Simulation summary

DFT (r2SCAN) predicts that BaLaO2 (R-3m) (remark: the magnetic order is undecided) has a max. atomic moment of 0.32 μ_B, a saturation magnetic polarisation Js of 0.00 T, an abs(P(EF)) of 13 % and an energy of the lowest non-ferromagnetic order relative to the ferromagnetic state of 0.0 meV per magnetic atom.

DFT (r2SCAN) predicts that NbRh4Si2 (P4_2/mnm) has a max. atomic moment of 0.52 μ_B, a saturation magnetic polarisation Js of 0.00 T, an abs(P(EF)) of 0.00 % and an energy of the lowest non-ferromagnetic order relative to the ferromagnetic state of -11 meV per magnetic atom.

DFT (r2SCAN) predicts that Sr2TmRuO6 (P2_1/c) (remark: 4f moments left out) has a max. atomic moment of 1.59 μ_B, a saturation magnetic polarisation Js of 0.00 T and an energy of the lowest non-ferromagnetic order relative to the ferromagnetic state of -41 meV per magnetic atom. Measurements on it find an ordered moment of 1.5 μB (for Ru, at 10 K, by neutron diffraction, on a powder).

DFT-PBEsol gives Fe3SiC (Cmcm) a max. atomic moment of 1.56 μ_B, a saturation magnetic polarisation Js of 0.00 T, an abs(P(EF)) of 0.00 % and an energy of the lowest non-ferromagnetic order relative to the ferromagnetic state of -17 meV per magnetic atom.

r2SCAN+rVV10 gives CuTaWO7 (P-1) a max. atomic moment of 0.98 μ_B, a saturation magnetic polarisation Js of 0.00 T and an energy of the lowest non-ferromagnetic order relative to the ferromagnetic state of -74 meV per magnetic atom.

DFT (r2SCAN) gives Ni3Pd6Sb (C2/m) (remark: the magnetic order is undecided) a max. atomic moment of 1.03 μ_B, a saturation magnetic polarisation Js of 0.00 T, an abs(P(EF)) of 0.00 % and an energy of the lowest non-ferromagnetic order relative to the ferromagnetic state of -1.7 meV per magnetic atom.

r2SCAN+U gives MnMoO4 (P-421m) a max. atomic moment of 3.54 μ_B, a saturation magnetic polarisation Js of 0.89 T, an abs(P(EF)) of 100 % and an energy of the lowest non-ferromagnetic order relative to the ferromagnetic state of 20.6 meV per magnetic atom.

r2SCAN+U predicts that FeSc3O6 (P-6m2) has a max. atomic moment of 3.81 μ_B, a saturation magnetic polarisation Js of 0.00 T and an energy of the lowest non-ferromagnetic order relative to the ferromagnetic state of -207 meV per magnetic atom.

DFT (r2SCAN) predicts that TiCo2Be (P4/mmm) has a max. atomic moment of 0.96 μ_B, a saturation magnetic polarisation Js of 0.00 T, an abs(P(EF)) of 0.00 % and an energy of the lowest non-ferromagnetic order relative to the ferromagnetic state of -57 meV per magnetic atom.

r2SCAN+rVV10 predicts that ScCr2As2 (P4/nmm) (remark: the magnetic order is undecided) has a max. atomic moment of 3.30 μ_B, a saturation magnetic polarisation Js of 0.00 T, an abs(P(EF)) of 0.00 % and an energy of the lowest non-ferromagnetic order relative to the ferromagnetic state of -282 meV per magnetic atom.

DFT (r2SCAN) predicts that Mn2IrAl (P4/mmm) has a max. atomic moment of 3.59 μ_B, a saturation magnetic polarisation Js of 0.00 T, an abs(P(EF)) of 0.00 % and an energy of the lowest non-ferromagnetic order relative to the ferromagnetic state of -160 meV per magnetic atom.

DFT (r2SCAN) gives Ba4Mn2Ta2O11F (P4_2/mmc) a max. atomic moment of 4.06 μ_B, a saturation magnetic polarisation Js of 0.00 T and an energy of the lowest non-ferromagnetic order relative to the ferromagnetic state of -13 meV per magnetic atom.

r2SCAN+rVV10 gives Fe2CuAuP2 (Cm) (remark: the magnetic order is undecided) a max. atomic moment of 2.58 μ_B, a saturation magnetic polarisation Js of 0.18 T, an abs(P(EF)) of 17 % and an energy of the lowest non-ferromagnetic order relative to the ferromagnetic state of -43 meV per magnetic atom.

DFT (r2SCAN) predicts that Co2BeGe (P-6m2) has a max. atomic moment of 1.09 μ_B, a saturation magnetic polarisation Js of 0.00 T, an abs(P(EF)) of 0.00 % and an energy of the lowest non-ferromagnetic order relative to the ferromagnetic state of -24 meV per magnetic atom.

DFT (r2SCAN) predicts that KSr5Ti4V2N12 (P4mm) has a max. atomic moment of 0.41 μ_B and an energy of the lowest non-ferromagnetic order relative to the ferromagnetic state of -43 meV per magnetic atom.

DFT (r2SCAN) predicts that Fe2Ga2Ge3 (I4/mmm) has a max. atomic moment of 2.00 μ_B, a saturation magnetic polarisation Js of 0.00 T, an abs(P(EF)) of 0.00 % and an energy of the lowest non-ferromagnetic order relative to the ferromagnetic state of -119 meV per magnetic atom.

DFT (r2SCAN) gives Sr2YPSe6 (I4/mcm) (remark: the magnetic order is undecided) a max. atomic moment of 0.45 μ_B, a saturation magnetic polarisation Js of 0.00 T, an abs(P(EF)) of 0.00 % and an energy of the lowest non-ferromagnetic order relative to the ferromagnetic state of -1 meV per magnetic atom.

r2SCAN+U predicts that Ni2TiO4 (Cmmm) has a max. atomic moment of 1.67 μ_B, a saturation magnetic polarisation Js of 0.00 T and an energy of the lowest non-ferromagnetic order relative to the ferromagnetic state of -92.2 meV per magnetic atom.

DFT (r2SCAN) predicts that Hg3IrO6 (C2/c) has a max. atomic moment of 0.70 μ_B, a saturation magnetic polarisation Js of 0.00 T and an energy of the lowest non-ferromagnetic order relative to the ferromagnetic state of -59 meV per magnetic atom.

DFT (r2SCAN) predicts that HfFeCu2 (R3m) (remark: the magnetic order is undecided) has a max. atomic moment of 2.42 μ_B, a saturation magnetic polarisation Js of 0.36 T, an abs(P(EF)) of 9 % and an energy of the lowest non-ferromagnetic order relative to the ferromagnetic state of 0.0 meV per magnetic atom.

DFT (r2SCAN) gives SrV2O4Se2 (P1) (remark: the magnetic order is undecided) a max. atomic moment of 1.11 μ_B, a saturation magnetic polarisation Js of 0.14 T, an abs(P(EF)) of 95 % and an energy of the lowest non-ferromagnetic order relative to the ferromagnetic state of 1 meV per magnetic atom.

r2SCAN+rVV10 gives FeScGeSe5 (P-1) a max. atomic moment of 3.27 μ_B, a saturation magnetic polarisation Js of 0.01 T, an abs(P(EF)) of 36 % and an energy of the lowest non-ferromagnetic order relative to the ferromagnetic state of -288 meV per magnetic atom.

DFT (r2SCAN) predicts that Cr4Si3 (P-1) (remark: the magnetic order is undecided) has a max. atomic moment of 2.73 μ_B, a saturation magnetic polarisation Js of 0.16 T, an abs(P(EF)) of 18 % and an energy of the lowest non-ferromagnetic order relative to the ferromagnetic state of -43 meV per magnetic atom.

DFT (r2SCAN) gives BaC (C2/m) a max. atomic moment of 0.05 μ_B, a saturation magnetic polarisation Js of 0.00 T and an abs(P(EF)) of 0.00 %.